{"compound": "LiSr4B3N6", "space_group": "#229", "method": "optB88-vdW", "mean atomic volume [Å³/atom]": 15, "experiment": "volume = 14.80 Å³/atom (diffraction)"}
{"compound": "As2Se3", "space_group": "#164", "system": "under an applied pressure of 4 GPa", "method": "r2SCAN+D3(BJ)", "mean atomic volume [Å³/atom]": 22, "experiment": "As2Se3 (P21/c) at ambient pressure: volume = 25.93 Å³/atom (diffraction)"}
{"compound": "ScPt2In", "space_group": "#119", "method": "AM05", "mean atomic volume [Å³/atom]": 17}
{"compound": "ordered W1.5Mo0.5Ru", "space_group": "#65", "method": "DFT-LDA", "mean atomic volume [Å³/atom]": 15}
{"compound": "ordered In0.25Ga0.75As0.25Sb0.75", "space_group": "#156", "method": "PET-MAD-S 1.6 (machine-learned potential)", "mean atomic volume [Å³/atom]": 29}
{"compound": "Co2Sn3Pb", "space_group": "#42", "system": "under an applied pressure of 2 GPa", "method": "r2SCAN+SOC", "mean atomic volume [Å³/atom]": 18}
{"compound": "PdIn", "space_group": "#221", "system": "under uniaxial strain of +1.6% in the [110] direction", "method": "DFT-LDA", "mean atomic volume [Å³/atom]": 17}
{"compound": "HfSeTe", "space_group": "#156", "system": "under an applied pressure of 6 GPa", "method": "sX-LDA", "mean atomic volume [Å³/atom]": 23}
{"compound": "Ir4P4Te3S", "space_group": "R3", "system": "+1.5% biaxial strain in the (0001) plane", "method": "r2SCAN meta-GGA", "mean atomic volume [Å³/atom]": 18}
{"compound": "Cs2NaIrCl6", "space_group": "#225", "system": "under uniaxial strain of +0.8% in the [110] direction", "method": "rev-vdW-DF2", "mean atomic volume [Å³/atom]": 27}
{"compound": "ordered W0.75Mo0.25Ta2", "space_group": "#71", "system": "under an applied pressure of 16 GPa", "method": "N12", "mean atomic volume [Å³/atom]": 16}
{"compound": "Y6InSnC2", "space_group": "#225", "method": "DFT-LDA", "mean atomic volume [Å³/atom]": 22}
{"compound": "ordered Cd0.2Hg0.4Zn0.4Te", "space_group": "#160", "method": "DFT-LDA", "mean atomic volume [Å³/atom]": 30}
{"compound": "Li2HgGeS2Se2", "space_group": "#5", "method": "DFT-LDA", "mean atomic volume [Å³/atom]": 22}
{"compound": "CaMgAu2Sn", "space_group": "I-4m2", "method": "r2SCAN meta-GGA", "mean atomic volume [Å³/atom]": 23}
{"compound": "ordered BeZn1.5Cd0.5SeTe2", "space_group": "#5", "system": "under uniaxial strain of -1% in the [100] direction", "method": "DFT (PBEsol)", "mean atomic volume [Å³/atom]": 25}
{"compound": "rock-salt ScSe", "method": "MACE-MPA-0 (machine-learned potential)", "mean atomic volume [Å³/atom]": 20, "experiment": "volume = 20.09 Å³/atom (diffraction)"}
{"compound": "ordered Al0.4Ga0.6Sb0.4As0.6", "space_group": "#8", "method": "r2SCAN meta-GGA", "mean atomic volume [Å³/atom]": 25}
{"compound": "YSc3In2N6", "space_group": "#156", "system": "(10-10) in-plane biaxial strain of +3%", "method": "r2SCAN-L", "mean atomic volume [Å³/atom]": 13}
{"compound": "NaBi2TaO6", "space_group": "R3", "system": "+3% biaxial strain in the (10-10) plane", "method": "AM05", "mean atomic volume [Å³/atom]": 15}
{"compound": "InGaBAlP4", "space_group": "#6", "system": "under uniaxial strain of -1.2% in the [001] direction", "method": "MACE-MPA-0 (machine-learned potential)", "mean atomic volume [Å³/atom]": 20}
{"compound": "B4PBiSb2", "space_group": "#160", "method": "DFT-LDA", "mean atomic volume [Å³/atom]": 17}
{"compound": "InAu2Bi", "space_group": "Pm", "system": "at 8 GPa", "method": "DFT (PBEsol)", "mean atomic volume [Å³/atom]": 21}
{"compound": "ScMo2Si2", "space_group": "P4/mbm", "method": "r2SCAN meta-GGA", "mean atomic volume [Å³/atom]": 15}
{"compound": "SrGa2B2N", "space_group": "#139", "system": "under an applied pressure of 5 GPa", "method": "HSE06 hybrid DFT", "mean atomic volume [Å³/atom]": 13}
{"compound": "Ba2Bi2O5", "space_group": "P21/c", "method": "DFT-LDA", "mean atomic volume [Å³/atom]": 18}
{"compound": "ordered AlTe0.5Se0.5", "space_group": "#187", "method": "r2SCAN+D3(BJ)", "mean atomic volume [Å³/atom]": 28}
{"compound": "MgAgAl4", "space_group": "C2/m", "method": "PET-OMat-S (machine-learned potential)", "mean atomic volume [Å³/atom]": 18}
{"compound": "HfTiSi", "space_group": "#46", "method": "HSE06 hybrid DFT", "mean atomic volume [Å³/atom]": 17}
{"compound": "alpha-B", "space_group": "R-3m", "system": "+2.25% uniaxial strain along [11-20]", "method": "r2SCAN meta-GGA", "mean atomic volume [Å³/atom]": 7, "experiment": "unstrained B (R-3m): volume = 7.32 Å³/atom (diffraction)"}
{"compound": "TaVIr2O8", "space_group": "#71", "system": "(001) in-plane biaxial strain of -0.5%", "method": "r2SCAN meta-GGA", "mean atomic volume [Å³/atom]": 11}
{"compound": "ordered TiPtGe0.5Sn0.5", "space_group": "#160", "method": "PET-OMAD-S (machine-learned potential)", "mean atomic volume [Å³/atom]": 18}